Simulation summary

| compound | symmetry | system | theory | remark | result | expt. |
|---|---|---|---|---|---|---|
| ScCuSn (100) surface | F-43m | - | r²SCAN | - | surface energy γ 1.46 J m⁻² | - |
| orthorhombic MgGeN2 | Pna21 | interstitial F | the study of a defect (r²SCAN, against HSE06's band edges, with one trapped carrier's self-interaction removed) | - | defect formation enthalpy at mid-gap EF under the growth conditions most favourable to the defect 4.29 eV; interstitial incorporation energy of fluorine from its elemental phase, with the Fermi level at the centre of the band gap -1.05 eV | - |
| ordered Mg2.75Zn0.25PN | P1 | - | r²SCAN | - | calculated density 2.98 g/cm³; decomposition energy ΔEd (compound minus competing phases) 36 meV atom⁻¹; cohesive energy (E_coh) 3.47 eV/atom | - |
| Ta5Zn (010) surface | Cmmm | - | r²SCAN | - | vacuum work function 3.96 eV | - |
| Mg2Ni3Pt (21-30) surface | P6_3/mmc | - | r²SCAN | - | surface energy γ 1.72 J m⁻² | - |
| AlF4 | I41/amd | (101) surface | r²SCAN | may be polar | surface energy γ 0.93 J m⁻² | - |
| beta1-Cu3Al | Fm-3m | dilute Na impurity | r²SCAN | - | Na solution energy E_sol 1.67 eV; E_sol(Na) at the solubility limit 1.67 eV; misfit volume of Na 5.1 Å^3 | - |
| In3Te2Se2 | C2/m | - | r²SCAN+rVV10 | - | E_form -0.51 eV/atom | - |
| ordered Mg0.75Cd0.25VF4 | Immm | - | r²SCAN+U | - | E_form -3.24 eV/atom | - |
| Ir2SiO6 | Cmmm | (010) surface | r²SCAN | - | r2SCAN E_ads(H2, molecular) -0.11 eV | - |
| Ba2LaAlO5 | Pbcm | - | HSE06 | - | net magnetic moment μ 0.00 μ_B/atom | - |
| Ag2HgGeSe2S2 | C2 | - | r²SCAN+rVV10 | - | bulk modulus B0 41 GPa | - |
| KHf4Nb2N9 | C2/m | - | r²SCAN | - | volume 15.7 A^3/atom | - |
| cubic HfV2O7 | Pa-3 | - | HSE06 | - | E_form of the lowest-energy stoichiometric antisite pair 3.04 eV | - |
| NaY5W12O32 | Pm | - | r²SCAN | - | volume 12.5 A^3/atom | - |
| Zn2PtO4 | Imma | - | HSE06 | - | net magnetic moment μ 0.00 μ_B/atom | - |
| Na2MoO4 | Pnma | - | r²SCAN+rVV10 | - | calculated density 3.28 g/cm³; cohesive energy (E_coh) 5.03 eV/atom | Na2MoO4 (cubic, H1_1 type, Fd-3m): density = 3.6 g/cm³ |
| fcc Ca (111) surface | - | - | r²SCAN | - | vacuum work function 3.05 eV | Ca (Fm-3m): work function = 2.87 eV |
| CsY3Zr5N9 | P6_3mc | - | r²SCAN+rVV10 | - | calculated density 6.52 g/cm³; decomposition energy ΔEd (compound minus competing phases) 32 meV atom⁻¹; cohesive energy (E_coh) 6.70 eV/atom; DOS at the Fermi level 0.18 per eV per atom | - |
| Hf6MnOs5 | Immm | - | r²SCAN | - | calculated density 17.07 g/cm³; decomposition energy ΔEd (compound minus competing phases) 11 meV atom⁻¹; cohesive energy (E_coh) 7.49 eV/atom; DOS at the Fermi level 0.23 per eV per atom | - |
| Cu7Sn6Bi2 | P-3m1 | - | r²SCAN | - | E_form 0.05 eV/atom | - |
| Hf4Au2Zn | Cmmm | - | r²SCAN | - | volume 19.0 A^3/atom | - |
| Ca3Zn3Te2O12 | Ia-3d | - | r²SCAN+rVV10 | - | bulk modulus B0 125 GPa | - |
| NiCr2O7 | R-3 | - | r²SCAN+U | - | volume 14.4 A^3/atom | - |